Simulation summary

| Formula | Space group | Case | Method | Result | expt. |
|---|---|---|---|---|---|
| triclinic Hf2MoO6 | P-1, No. 2 | - | r2SCAN+rVV10 | calculated bandgap energy 0.49 eV | - |
| (110) O-Ti2NbAl surface | - | - | r2SCAN meta-GGA | specific surface energy 2.09 J/m^2 | - |
| tetragonal Bi2CdO4 | I4_1/amd, No. 141 | - | r2SCAN meta-GGA | average volume per atom 17.7 Å³ per atom | volume 17.49 Å³/atom (293 K, diffraction) |
| orthorhombic Li3AsO4 | Pmn2_1, No. 31 | - | DD-r2SCANH with spin-orbit coupling | DD-r²SCANH Eg(min. direct) − Eg(fundamental) 0.11 eV | - |
| trigonal Mg2ZnO3 | P-3m1, No. 164 | - | DD-r2SCANH with spin-orbit coupling | DD-r²SCANH Eg(min. direct) − Eg(fundamental) 0.12 eV | - |
| HfTi3O8 | P2/c | - | HSE06 hybrid DFT | calculated lowest direct bandgap 4.60 eV; calculated band gap with SOC 4.48 eV; volumetric mass density 5.85 g/cm3; ΔE vs. competing phases 40 meV atom⁻¹ | - |
| 8H-ZnS | - | - | HSE06 hybrid DFT | calculated lowest direct bandgap 3.45 eV | band gap 3.83 eV (8H) |
| CsBiO2 | C2/c | - | r2SCAN meta-GGA | calculated lowest direct bandgap 2.75 eV | - |
| (101) tetragonal NaInTe2 surface | I-42d, No. 122 | - | r2SCAN meta-GGA | specific surface energy 0.29 J/m^2 | - |
| orthorhombic VSe5 | Cmcm, No. 63 | - | r2SCAN+D4 | volumetric mass density 5.13 g/cm3; ΔE vs. competing phases 18 meV atom⁻¹; density of states at the Fermi level 0.02 per eV per atom | - |
| tetragonal Zr6Pb2O | P4/mnc, No. 128 | - | r2SCAN, harmonic | minimum optical phonon frequency at q = 0 (r2SCAN, imaginary given as negative) 51 1/cm; ω_max(Γ) (r2SCAN, no LO-TO splitting) 414 1/cm; r2SCAN minimum phonon frequency ω_min over cell-doubling modes (< 0 if imaginary) 25 1/cm; softest unstable phonon frequency calculated with the r2SCAN functional (negative, or 0 if there is none) 0 1/cm; phonon cutoff frequency from r2SCAN 418 1/cm; mode-averaged phonon frequency ω_avg from the r2SCAN meta-GGA 159 1/cm | - |
| orthorhombic CaHfO3 | - | element: O, hole: whole | r2SCAN, with a whole hole | O K-edge energy at the first inflection point (full core hole) 532.4 eV; photon energy of the first O K-edge NEXAFS peak (FCH) 532.9 eV; absorption cross-section at the first O K-edge peak with a full core hole 1.213 Mb; photon energy of the most intense O 1s NEXAFS resonance with a full core hole 532.9 eV | - |
| triclinic Zn12ZrGe5O24 | P1, No. 1 | - | r2SCANh | calculated bandgap energy 3.75 eV | - |
| (212) triclinic Fe2Al13 surface | P-1, No. 2 | - | r2SCAN meta-GGA | Ead of H using r²SCAN -0.20 eV; r2SCAN Ead(CH3) 0.16 eV; r²SCAN adsorption energy difference ΔE_H − ΔE_CH3 -0.37 eV | - |
| LaNbN2 | Pnma | (103) surface | r2SCAN meta-GGA | work function Φ 2.93 eV | - |
| (201) monoclinic Rb3Bi2I6Br3 surface | P2_1/c, No. 14 | - | r2SCAN+rVV10 | specific surface energy 0.20 J/m^2 | - |
| cubic ordered AlSb0.125As0.875 | F-43m, No. 216 | - | evGW0 | calculated bandgap energy 2.04 eV | - |
| BaSiO3 | R-3m | interstitial Ag | r2SCAN, against HSE06's band edges | acceptor level above the VBM 3.77 eV | - |
| C15 ZrCo2 | Fd-3m | (100) surface | r2SCAN meta-GGA | specific surface energy 2.35 J/m^2 | - |
| Mg3VO4 | P2/c | - | r2SCAN+U | maximum local moment m_max 2.20 μB; magnetization 0.00 T; ferromagnetic stabilization energy relative to the lowest competing magnetic order -144 meV per magnetic atom | - |
| orthorhombic Cs2LiNbO4 | Cmc2_1, No. 36 | - | r2SCAN meta-GGA | average volume per atom 20.4 Å³ per atom | - |
| orthorhombic MnGaAl3 | Imma, No. 74 | - | r2SCAN meta-GGA | volumetric mass density 4.33 g/cm3; ΔE vs. competing phases 99 meV atom⁻¹; atomisation energy per atom 3.45 eV/atom; density of states at the Fermi level 0.30 per eV per atom | - |
| Pb15MgTe16 | Im-3m | - | HSEsol | calculated bandgap energy 1.02 eV | - |
| cubic Ti6PtSb | Pm-3, No. 200 | - | r2SCAN meta-GGA | average volume per atom 16.7 Å³ per atom | - |